We ran r2SCAN on Li3MoO3F3 [R3] and found that its volume is 10 Å³/atom.

We ran PBEsol on La2ZnAgGe2 [P-6m2] and found that its elastic constant C33 is 69.32 GPa, its elastic constant C44 is 42.97 GPa, its Drude plasma energy (mean over directions) is 2.810 eV, its Drude plasma energy (in the basal plane) is 2.906 eV, its Drude plasma energy (along c) is 2.607 eV and its resistivity times mean free path, ρλ (mean over directions) is 18.67 10⁻¹⁶ Ω m².

We ran HISS on LaAlSeS [Pm] and found that its mean electron mass is 0.38 m_e.

We ran r²SCAN+rVV10 on HfMoSe2Te2 [P-3m1] (with the lattice vectors of HfZrSe2Te2) and found that its lowest optical phonon at the zone centre (negative if imaginary) is 18.61 cm⁻¹.

When Ba3MgN [Pm-3m] is calculated with PBEsol, the bulk modulus is 28 GPa.

When 33R-SiC [R3m] ((0001) in-plane biaxial strain of +3%) is calculated with r2SCAN, the lowest optical phonon at the zone centre (negative if imaginary) is 85.63 cm⁻¹, the mean electronic relative permittivity is 6.770, the long-wavelength refractive index (mean over directions) is 2.602 and the birefringence (extraordinary less ordinary index) is -0.014. Experiment gives unstrained SiC (phase not stated) an electronic permittivity of 6.7 (table mostly at 300 K) and a size of the birefringence of 0.043 (visible). Experiment gives unstrained SiC (wurtzite, P63mc) a refractive index of 2.648 (at 589.5 nm).

When Mg6SSe5 [C2/m] is calculated with PBEsol, the hole mass (harmonic mean over directions) is 0.368 m_e, the shear modulus (Hill average) is 45.70 GPa, the Young's modulus (Hill average) is 111.6 GPa, the Poisson's ratio (Hill average) is 0.221 and the longitudinal speed of sound in a polycrystal is 5.638 km/s.

When Ag4Al [C2/m] is calculated with PBEsol, the lowest optical phonon at the zone centre (negative if imaginary) is 83.67 cm⁻¹, the electron-phonon coupling constant λ is 0.299 and the electrons' mean free path at 300 K is 18.44 nm.

We ran PET-OMat-S (machine-learned potential) on B2 RhAl [Pm-3m] ((111) in-plane biaxial strain of +1%) and found that its energy relative to the unstrained cell is 3.069 meV/atom and its mean in-plane stress, positive in tension is 3.568 GPa.

When ordered Mg0.75Zn0.25O [P3m1] is calculated with LDA, the theoretical band gap is 2.1 eV.

When RbCdIrBr5Cl [P1] is calculated with MACE-MPA-0+D3(BJ) (machine-learned potential), the volume is 33 Å³/atom.

We ran rVV10 on ordered W0.5Mo0.5Se2 [P-6m2] and found that its volume is 21 Å³/atom.

When Rb2PdTeSe [Imm2] is calculated with LDA, the energy of formation is -0.9 eV/atom.

When Cu3In4 [Cmmm] is calculated with PET-OMAD-S (machine-learned potential) (remark: without LO-TO splitting), the top optical phonon is 174 cm-1.

We ran LDA on Hf2TaWS4Se4 [C2/m] and found that its theoretical band gap is 0.0 eV.

We ran N12 on ScSbSe [P4/nmm] and found that its theoretical band gap is 0.0 eV.

We ran PBEsol on NaLiIn2Te4 [I-4] (applied [001]–[100] shear of +4.5%) (remark: without LO-TO splitting) and found that its top optical phonon is 275 cm-1.

We ran TASK on BeLi2SiTe4 [I-4] and found that its mean electron mass is 0.69 m_e.

When TaBrCl [P3m1] is calculated with rVV10 (remark: doubtful: the cells may be in different spin or electronic states, so their differences needn't come from the stated change; without LO-TO splitting), the top optical phonon is 265 cm-1.

When TiIr6Rh [Fm-3m] is calculated with PBEsol, the volume is 14 Å³/atom.

When Sc2AsO [R-3m] is calculated with PBEsol (remark: without LO-TO splitting), the top optical phonon is 346 cm-1.

We ran PBEsol on CaMg2AsP [P3m1] (3:3 superlattice) and found that its energy of formation is -1.0 eV/atom.

When ordered Ba0.5Ca1.5La [P4/mmm] is calculated with r²SCAN+SOC, the density of states within about 0.4 eV of the Fermi level is 1.377 states/eV per atom.

We ran PBEsol on fluorite-type SiO2 (remark: without LO-TO splitting) and found that its top optical phonon is 608 cm-1. Measurements on SiO2 (P42/mnm) find a highest zone-centre phonon of 966.2 cm⁻¹ (Raman).

We ran GLLB-SC on γ-Mg2GeO4 ((001) in-plane biaxial strain of -1%) and found that its theoretical band gap is 6.3 eV. In the lab, Mg2GeO4 (spinel, Fd-3m) shows an optical gap of 5.1 eV (film, spectroscopic ellipsometry).

When Cs3TeO4F [P-43m] ((111) in-plane biaxial strain of -1.5%) is calculated with rMS-RPBEl, the volume is 29 Å³/atom.

When MgPtTe [F-43m] is calculated with r2SCAN, the density of states within about 0.2 eV of the Fermi level is 0.147 states/eV per atom, the Drude plasma energy (mean over directions) is 2.501 eV and the resistivity times mean free path, ρλ (mean over directions) is 48.63 10⁻¹⁶ Ω m².

When CuBiZrS4 [Imma] is calculated with r²SCAN+SOC, the volume is 22 Å³/atom.

When GeSiC [Imm2] is calculated with r2SCAN, the lattice constant a is 3.393 Å, the lattice constant b is 3.426 Å, the lattice constant c is 14.69 Å, the density is 4.385 g/cm³, the mean distance to the nearest neighbour is 2.048 Å and the shortest distance from C to its first shell of neighbours is 1.978 Å.

When Ba2Ag8ZnHg [P-6m2] is calculated with BLYP, the density of states within about 0.4 eV of the Fermi level is 0.440 states/eV per atom.

When HfCoZn [Cmcm] (+0.75% [100] uniaxial strain) is calculated with HSE12s+SOC, the density of states within about 0.2 eV of the Fermi level is 0.473 states/eV per atom.

When InGa2P3 [P3m1] ((0001) in-plane biaxial strain of +0.8%) is calculated with r2SCAN, the lattice constant a is 3.990 Å, the lattice constant c is 9.704 Å, the density is 4.309 g/cm³, the mean distance to the nearest neighbour is 2.391 Å, the shortest distance from Ga to its first shell of neighbours is 2.351 Å and the longest distance from Ga to its first shell of neighbours is 2.420 Å.